Simulation summary

PET-OMat-S (machine-learned potential) gives CoPdSi4 in R-3m, rhombohedral a volume of 14 Å³ per atom. PBEsol predicts that a two-dimensional crystal of Zn2PBr (uniaxial ε = -1.5% along the shortest lattice translation) has a mean distance to the nearest neighbour of 2.347 Å, a height between the outermost atoms of 3.636 Å, a shortest distance from P to its first shell of neighbours of 2.249 Å, a longest distance from P to its first shell of neighbours of 2.282 Å and a transverse strain in the plane of 0.718 %. PET-OMat-S (machine-learned potential) predicts that Co3GeSnS2 in R-3m has a lowest optical phonon at the zone centre (negative if imaginary) of -83.32 cm⁻¹. PET-MAD-S 1.6 (machine-learned potential) predicts that HfTi2N3 in P-3m1, trigonal (remark: without LO-TO splitting) has a highest zone-center phonon frequency of 557 cm⁻¹. HSE06@PBE predicts that sodium nitrite in Imm2, orthorhombic has a calculated smallest direct gap of 4.601 eV. In the lab, NaNO2 (Imm2) shows an optical gap of 3.22 eV (77 K, optical absorption onset). PET-MAD-S 1.6 (machine-learned potential) gives a sheet of Al2BN3 (+1% biaxial strain in its plane) (remark: without LO-TO splitting) a highest zone-center phonon frequency of 1119 cm⁻¹. PBEsol predicts that TiCoSi in P-62m, hexagonal ([0001] axis strained uniaxially by +0.75%) has a mean transverse strain of -0.240 %. PW91 gives MgHgZn3S5 in R3m, rhombohedral a formation energy of -0.9 eV per atom.